compound  space group  system  functional  remark  result  lab value
CSi4(100) surface  I-4m2  slab thickness = 3.5 Å  PBEsol  -  surface formation energy 1.02 J/m^2  -
TaWTe4  Cm  sheet, 1 layer  PBE+D3(BJ)  -  mean NN distance 2.741 Å; distance between the outermost atomic planes 3.848 Å; a-axis lattice constant 3.548 Å; lattice parameter b 6.153 Å  -
SiS2  -  Se substituting for S in a sheet, 1 in 24  PBEsol  -  a-axis lattice constant 3.352 Å; distance between the outermost atomic planes 2.933 Å; mean distance between the dopant and its 2 nearest neighbours 2.291 Å; relative variation of the area per atom 0.468 %  -
As2Ga3P(100) surface  I-4m2  slab thickness = 7.9 Å  HSE06@PBE  -  theoretical lowest direct bandgap 2.076 eV  -
AgIn4Ni  I422  -  MACE-MPA-0 (machine-learned potential)  -  volume 20.9 A^3/atom  -
Pd6GeSi2  P-62m  (10-10) surface, 11.3 Å film  optB88-vdW  -  mean density of states in a window of roughly ±0.2 eV centred on E_F 0.268 states/eV per atom  -
LaO3Rh(100) surface  Pnma  slab thickness = 5.7 Å  PET-MAD-S 1.6 (machine-learned potential)  -  surface formation energy 1.43 J/m^2  -
Sc4InN5  I4/mmm  -  r2SCAN  -  volume 11.6 A^3/atom  -
KSbO3  R-3  (11-20) surface, 5.5 Å film  PBEsol  doubtful: it includes the strain energy of another functional's geometry  surface formation energy 0.70 J/m^2  -
ILi(001) surface  Fm-3m  slab thickness = 8.9 Å  LDA  doubtful: it includes the strain energy of another functional's geometry  surface formation energy 0.19 J/m^2  -
Mo2S8TaW  Pmm2  neutral Mo_S (next to 2 Mo and 1 W), 24-atom host supercell  LDA  -  mean density of states in a window of roughly ±0.4 eV centred on E_F 0.303 states/eV per atom  -
rock-salt SeSn(001) surface  -  slab thickness = 8.9 Å  MS2  -  electron affinity χ 3.81 eV  SeSn (orthorhombic (GeS-type, Pnma)): electron affinity 4.03 eV ((100) face, photoemission plus optical absorption)